Calculated properties

Within GGA-PBE, Si5Ge3Sn2 (R3m) is found to have a cell volume per atom of 24.2 Å³/atom.

Within vdW-DF, CdHgZn2S4 (Cm) (at 1.5 GPa) is found to have a cell volume per atom of 24.3 Å³/atom.

In experiments on unstrained AuBr (P42/ncm), the volume is 28.02 Å³/atom (diffraction). Within PET-OMat-S+D3(BJ) (machine-learned potential), P-AuBr (uniaxial strain ∥ [100]: +1%) is found to have a cell volume per atom of 27.2 Å³/atom.

Within PBE+U, Rb3KCr2F12 (P-4m2) is found to have a cell volume per atom of 18.0 Å³/atom.

Within PET-OMat-S (machine-learned potential), Ga6N5P (Cm) is found to have a cell volume per atom of 13.1 Å³/atom.

Within PET-OMAD-S (machine-learned potential), Pd3PtAl3Ge (R3) (+0.8% biaxial strain in the (0001) plane) is found to have a cell volume per atom of 14.6 Å³/atom.

Na2LiF3 (P-3m1) ((0001) in-plane biaxial strain of +2%) was studied in PBEsol+D3(BJ), where its cell volume per atom equals 10.8 Å³/atom.

Within GGA-PBE, Y3Si6N11 (P4bm) is found to have a cell volume per atom of 12.1 Å³/atom.